DFT results

2H-tantalum diselenide (P63/mmc) by r²SCAN+rVV10 -> volume 22.5 Å³ per atom [measured: volume 21.58 Å³/atom (diffraction)]
WC-type ruthenium monoboride by DFT-PBEsol -> volume 9.9 Å³ per atom
Hf5N5Ti (C2/m) by DFT-r2SCAN -> volume 12.2 Å³ per atom
Sc4CoNi2 (I4/mmm) by DFT-r2SCAN -> volume 17.0 Å³ per atom
Sc5SbTe4 (I4/m) by r²SCAN+rVV10 -> volume 25.2 Å³ per atom
B2Ru2Si (I4/mmm) by DFT-r2SCAN -> volume 10.3 Å³ per atom
PbS4Tl2Zr (C2/c) by DFT-r2SCAN -> volume 26.0 Å³ per atom [measured: volume 25.31 Å³/atom (296 K, diffraction)]
Ba2Nb2O10Te (Pbca) by r²SCAN+rVV10 -> volume 14.8 Å³ per atom [measured: volume 14.90 Å³/atom (diffraction)]
Ca6GaN5 (P63/mcm) by DFT-r2SCAN -> volume 17.3 Å³ per atom
TlGaTe2 (thallium gallium telluride) (I4/mcm) by r²SCAN+rVV10 -> volume 29.9 Å³ per atom [measured: volume 30.48 Å³/atom (diffraction)]
Ni32C (Pm-3m), no spin by DFT-r2SCAN -> volume 10.3 Å³ per atom
AlF7Rb2Zn (Imma) by DFT-r2SCAN -> volume 14.5 Å³ per atom
Cu2SeSnTe3Zn (P1) by DFT-r2SCAN -> volume 27.2 Å³ per atom
CuGe2Nd3 (Pnma) by DFT-r2SCAN -> volume 25.1 Å³ per atom
Cr3Pd13 (I4/mmm) by DFT-r2SCAN -> volume 14.8 Å³ per atom
Hg4S6Si (Cc) by DFT-HSE06 -> volume 24.1 Å³ per atom [measured: volume 22.96 Å³/atom (diffraction)]
BiNaSSe (C2/m) by r²SCAN+rVV10 -> volume 25.1 Å³ per atom
Ge2MnO6Zn (C2/c) by r²SCAN+U -> volume 12.3 Å³ per atom
Cs2Pd2Hg (Immm) by DFT-r2SCAN -> volume 30.8 Å³ per atom
antiperovskite AlNTi3 by DFT-r2SCAN -> volume 13.9 Å³ per atom
Mg2GaPN4 (Pc) by DFT-r2SCAN -> volume 11.0 Å³ per atom
Ba2O6TeZn (Fm-3m) by DFT-r2SCAN -> volume 13.5 Å³ per atom
monoclinic VTe2 (C2/m) by r²SCAN+rVV10 -> volume 25.9 Å³ per atom
AlNi12Pt3 (P4/mmm) by DFT-r2SCAN -> volume 11.7 Å³ per atom